Simulation summary

PBEsol predicts that RhNiF6 (space group R-3) ((0001) biaxial strain, ε = -2.4%) has a lowest optical phonon at the zone centre (negative if imaginary) of 147.4 cm⁻¹. MACE-MPA-0 (machine-learned potential) gives BaNi3Li2 (space group P6/mmm) (remark: without LO-TO splitting) a highest zone-center phonon of 377 cm⁻¹. SCAN gives AlPd5Ge (space group P4/mmm) (remark: doubtful: it includes the strain energy of another functional's geometry) a formation energy of -0.66 eV per atom. HSE06+BSE predicts that Sr4H3F5 (space group P-43m) has a binding energy of the lowest direct exciton of 1.903 eV, an energy of the lowest bright exciton of 4.412 eV and a refractive index at 589 nm with excitons of 1.710. r²SCAN predicts that Ni2BaP2 (space group I4/mmm) has a density of states within about 0.2 eV of the Fermi level of 0.678 states/eV per atom. MS2 gives HgNa2SiTe4 (space group I-42m) a calculated smallest direct gap of 1.021 eV. PBEsol gives Co2LaGeP (space group I4mm) an elastic constant C13 of 99.52 GPa, an elastic constant C33 of 137.6 GPa, an elastic constant C44 of 100.9 GPa, a largest spin moment on one atom of 0.605 μB, a Drude plasma energy (mean over directions) of 3.768 eV and a Drude plasma energy (in the basal plane) of 3.133 eV. HSE06 gives ordered PbS0.5Se0.5 (space group P-4m2) a calculated band gap of 1.14 eV. Measurements on PbS0.5Se0.5 (alloy, Fm-3m) find a band gap of 0.33 eV (300 K). HSE06 gives ZnO (space group P3m1) (+2.4% biaxial strain in the (0001) plane) a calculated band gap of 2.35 eV. As measured, unstrained ZnO (phase not stated) has a band gap of 3.35 eV (bulk, listed as optical band gap). PBEsol+DMFT gives CdRh2In (space group Fm-3m) a largest lasting moment of a d shell in the paramagnet of 0.061 μB, a largest instantaneous moment of a d shell of 1.116 μB and a mass enhancement of the quasiparticles of 1.178. r²SCAN gives AuCs2As (space group Cmcm) (external pressure of 2 GPa) a longest distance from As to its first shell of neighbours of 2.493 Å and a change in volume of -8.839 %. PBEsol predicts that ZrKO3 (space group C2/m) (remark: without LO-TO splitting) has a highest zone-center phonon of 970 cm⁻¹. HSE06 gives kesterite ZnAg2GeS4 (remark: doubtful: it includes the strain energy of another functional's geometry) a formation energy of -0.50 eV per atom. In the lab, ZnAg2GeS4 (phase not stated) shows a formation enthalpy of -449.2 kJ/mol (298 K). HSE06+D3(BJ) predicts that zinc indium telluride (space group R3m) has a calculated band gap of 0.65 eV. In the lab, ZnIn2Te4 (I-4) shows a band gap of 1.4 eV (indirect, photoconductivity). PBEsol predicts that Ca2Sr6N4Se (space group R3m) has a formation energy of -0.82 eV per atom. revPBE0+SOC gives ScGa5InSb7 (space group R3m) a volume of 31.2 Å³ per atom.